Simulation summary

B19 MoIr (space group Pmma) | GGA-PBEsol | electronic DOS in a window of about ±0.2 eV centered on the Fermi energy 0.666 states/eV per atom | ⟨vF⟩ 5.512 10⁵ m/s
monoclinic Sn5GeSi3C (space group Cm) | SG4 | electronic DOS in a window of about ±0.2 eV centered on the Fermi energy 0.070 states/eV per atom
monoclinic Pd3PtPb4 intermetallic (space group Pm), using the Pd3PtSn4 cell parameters | GGA-PBEsol | electronic DOS in a window of about ±0.2 eV centered on the Fermi energy 0.293 states/eV per atom
rhombohedral tin silicide Sn9Si (space group R3m), biaxial ε∥ = +3%, (0001) plane | HSE | electronic DOS in a window of about ±0.2 eV centered on the Fermi energy 0.050 states/eV per atom | strain energy Es 18.51 meV per atom | half-trace of the in-plane stress tensor (compression negative) 2.792 GPa
cubic ScIrCo4 intermetallic (space group F-43m) | GGA-PBEsol | electronic DOS in a window of about ±0.2 eV centered on the Fermi energy 1.003 states/eV per atom | degree of spin polarisation around EF -64.46 % | modulus of rigidity (Hill average) 94.01 GPa | Young's modulus (Voigt–Reuss–Hill average) 246.2 GPa | C11 323.4 GPa | C12 161.5 GPa
orthorhombic Ga (gallium) (space group Cmcm) | LDA+SOC | electronic DOS in a window of about ±0.2 eV centered on the Fermi energy 0.356 states/eV per atom | ⟨vF⟩ 13.82 10⁵ m/s
trigonal PtTe2 (platinum ditelluride) (space group P-3m1), -0.5% uniaxial strain parallel to [11-20] | optB86b-vdW | electronic DOS in a window of about ±0.2 eV centered on the Fermi energy 0.431 states/eV per atom | ⟨vF⟩ 5.660 10⁵ m/s | strain energy Es 0.240 meV per atom | uniaxial stress (tension positive) -0.520 GPa
trigonal Re3Se4Te2 (space group P-3m1) | GGA-PBEsol | electronic DOS in a window of about ±0.2 eV centered on the Fermi energy 0.912 states/eV per atom
tetragonal VPd2Pt intermetallic (space group P4/mmm) | HSE | electronic DOS in a window of about ±0.2 eV centered on the Fermi energy 0.419 states/eV per atom | degree of spin polarisation around EF 29.81 % | largest on-site spin moment 1.719 μB
tetragonal LaYSn2 intermetallic (space group P4/mmm) | r2SCAN+SOC | electronic DOS in a window of about ±0.2 eV centered on the Fermi energy 0.862 states/eV per atom
SnZrS2Te2 (space group Cm) | rev-vdW-DF2 | electronic DOS in a window of about ±0.2 eV centered on the Fermi energy 0.318 states/eV per atom
tetragonal Ni2AuZn3 intermetallic (space group P4/mmm) | optB88-vdW | electronic DOS in a window of about ±0.2 eV centered on the Fermi energy 0.415 states/eV per atom
tetragonal Y3Ni2Au intermetallic (space group P4/mmm), using the Y3Ni2Cu cell parameters | GGA-PBEsol | electronic DOS in a window of about ±0.2 eV centered on the Fermi energy 0.711 states/eV per atom
cubic WRu2Li intermetallic (space group Fm-3m), using the WRu2Zn cell parameters | GGA-PBEsol | electronic DOS in a window of about ±0.2 eV centered on the Fermi energy 0.766 states/eV per atom | ⟨vF⟩ 3.964 10⁵ m/s | intraband plasma frequency ωp (isotropic average) 4.949 eV | mean ρ0 × λ over crystal directions 8.543 10⁻¹⁶ Ω m²
tetragonal Ba3MgAg2 intermetallic (space group P4/mmm), using the Ca3MgAg2 cell parameters | HSE | electronic DOS in a window of about ±0.2 eV centered on the Fermi energy 0.759 states/eV per atom
inverse Heusler Mn2NiSn | LDA (VWN) (remark: not the ground state) | electronic DOS in a window of about ±0.2 eV centered on the Fermi energy 1.856 states/eV per atom | ⟨vF⟩ 1.661 10⁵ m/s | degree of spin polarisation around EF -67.65 % | largest on-site spin moment 3.308 μB
C38-type manganese aluminum germanide, uniaxially strained by +2% along [001], zero transverse strain | WC | electronic DOS in a window of about ±0.2 eV centered on the Fermi energy 0.411 states/eV per atom | degree of spin polarisation around EF 10.04 % | largest on-site spin moment 2.162 μB; vs expt.: unstrained MnAlGe (P4/nmm): ordered moment 1.4 μB (powder, for Mn, neutron diffraction)
cubic ScAgPdIn intermetallic (space group F-43m) | r²SCAN | electronic DOS in a window of about ±0.2 eV centered on the Fermi energy 0.517 states/eV per atom | ⟨vF⟩ 5.498 10⁵ m/s
AuAgZn2 (space group Fm-3m) | DFT-LDA | electronic DOS in a window of about ±0.2 eV centered on the Fermi energy 0.230 states/eV per atom | ⟨vF⟩ 14.42 10⁵ m/s
tetragonal GePdNi2Si2 (space group P4mm) | r²SCAN | electronic DOS in a window of about ±0.2 eV centered on the Fermi energy 0.456 states/eV per atom | intraband plasma frequency ωp (isotropic average) 5.295 eV | free-carrier plasma energy in the ab plane 5.539 eV | unscreened plasma frequency along c 4.771 eV | mean ρ0 × λ over crystal directions 10.39 10⁻¹⁶ Ω m² | in-plane ρ0 × λ (⊥ c) 9.378 10⁻¹⁶ Ω m²
trigonal In4NAs3 (space group P3m1) | r2SCAN+SOC | electronic DOS in a window of about ±0.2 eV centered on the Fermi energy 0.068 states/eV per atom
monoclinic iron nickel telluride FeNi2Te4 (space group C2/m) | r²SCAN | electronic DOS in a window of about ±0.2 eV centered on the Fermi energy 0.704 states/eV per atom
tetragonal TiTa2W intermetallic (space group P4/mmm) | GGA-PBEsol | electronic DOS in a window of about ±0.2 eV centered on the Fermi energy 1.407 states/eV per atom | ⟨vF⟩ 4.098 10⁵ m/s | modulus of rigidity (Hill average) 49.07 GPa | Young's modulus (Voigt–Reuss–Hill average) 135.8 GPa | C11 284.8 GPa | C12 169.0 GPa
trigonal scandium sulfide Sc2S (space group P-3m1), uniaxially strained by +3.6% along [1-100], zero transverse strain | TM | electronic DOS in a window of about ±0.2 eV centered on the Fermi energy 1.061 states/eV per atom | ⟨vF⟩ 2.226 10⁵ m/s